First-principles data

PBE+D3 gives cubic CeB6 (#221) a longitudinal velocity of sound of 8.25 km s⁻¹, a shear-wave speed of 4.97 km s⁻¹ and a Debye characteristic temperature of 738 K. Measurements on it find a Debye temperature of 381 K (298 K, from elastic constants, derived from measured elastic constants). optB88-vdW gives cubic Sc2O3 an effective isotropic shear modulus μ of 81.9 GPa, an E_iso of 212 GPa, a Poisson's ratio of a randomly oriented polycrystal of 0.297, an elastic modulus C11 of 273 GPa, an elastic modulus C12 of 125 GPa and an elastic modulus C13 of 125 GPa. As measured, it has a shear modulus of 90.52 GPa (sonic resonance), a Young's modulus of 200 GPa (cubic) and a Poisson's ratio of 0.288 (polycrystal, 99.8% dense, ultrasonic pulse-echo). BLYP predicts that rhombohedral Co3Lu (#166) has a net magnetic moment μ of 0.91 Bohr magnetons per atom. PET-OMat (a learned potential that was trained on PBE), at its own relaxed structure and not DFT's gives InBr3 (C2/m) a V/N of 37.7 Å³ per atom. When InBr3 (C2/m) is measured, the volume is 30.33 Å³/atom (diffraction).